First-principles data

Within DFT-LDA, monoclinic Ti<sub>3</sub>ZrSi<sub>4</sub> (space group #6) (external pressure of 8 GPa) is found to have a cell volume per atom of 14.3 Å3/atom.
Within DFT (PBEsol), Pb3ZrNb2O9 (space group P4/mmm) (+2% biaxial strain in the (001) plane) is found to have a cell volume per atom of 13.9 Å3/atom.
Ru (external pressure of 6 GPa) was studied in EAM (force field), where its cell volume per atom equals 13.4 Å3/atom. In the lab, Ru (P63/mmc) at ambient pressure shows a volume of 13.55 Å³/atom (diffraction).
Within r2SCAN meta-GGA, cubic NbTaK<sub>2</sub>Se<sub>6</sub> (space group #225) (external pressure of 4 GPa) is found to have a cell volume per atom of 25.1 Å3/atom.